Compound & Symmetry & Functional & Result & expt. \\
\hline
Ta$_{3}$Sb & P4/mmm & r2SCAN & volume 19 Å³ per atom & Ta3Sb (Pm-3n): volume = 18.24 Å³/atom (diffraction) \\
cesium tetrachloroaluminate (CsAlCl$_{4}$) & Pnma & r2SCAN+rVV10 shifted to the HSE06 gap & refractive index at long wavelengths 1.62; electronic permittivity 2.61; refractive index at 589 nm 1.63; birefringence at long wavelengths 0.009; birefringence at 589 nm 0.009; Abbe number 53 & - \\
Ba$_{3}$Pt$_{3}$Zn$_{2}$ & Cmcm & r2SCAN & permittivity at 633 nm (ε1) 1.4; permittivity at 633 nm (ε2) 13 & - \\
C$_{16}$H$_{8}$F$_{4}$I$_{2}$N$_{4}$ & P$\bar{1}$ & r2SCAN+rVV10 & elastic constant (C45) -5.9 GPa; elastic constant (C46) 12.2 GPa; elastic constant (C56) -12.0 GPa & - \\
Ca6Ag2Ga & Fmmm & r2SCAN & resistivity times mean free path along worst axis 41.9 ×10⁻¹⁶ Ω m² & - \\
C10H10N12NiO2 & P21/c & r2SCAN+rVV10 & mean electron mass 3.40 electron masses & - \\
Ho(TeO$_{3}$)Cl & Pnma & r2SCAN & electron mass (along b) 0.90 m_e; electron mass (along a) 5.6 m_e; electron mass (along c) 8.5 m_e & - \\
FrGd2F7 & Cmmm & r2SCAN & electron density of states mass 42 m_e; effective density of conduction states at 300 K 6.7e+21 per cm³; distance to the next conduction band of its spin 0.00 eV; hole mass 16 m_e; hole density of states mass 16 m_e; effective density of valence states at 300 K 1.7e+21 per cm³ & - \\
LiDySn & P6$_{3}$mc & r2SCAN & absorption of a small sphere in water (400 to 700 nm) 18 μm²/μm³; absorption of a small sphere in water (700 to 1350 nm) 4.2 μm²/μm³ & - \\
copper(II) hexafluorotitanate (CuTiF$_{6}$) & I4/mmm & r2SCAN & energy of formation -3.0 eV per atom & - \\
VWSe$_{2}$S$_{2}$ & P$\bar{6}$m2 & r2SCAN with spin–orbit coupling & orbital moments (spins along c, V) -0.007 μB; orbital moments (spins along c, Se) 0.001 μB; orbital moments (spins along a, V) 0.008 μB; orbital moments (spins along a, Se) 0.002 μB & - \\
InSb$_{3}$ & Amm2 & r2SCAN+rVV10 & band centre from the Fermi level (filled shells, Sb 5p) -2.93 eV & - \\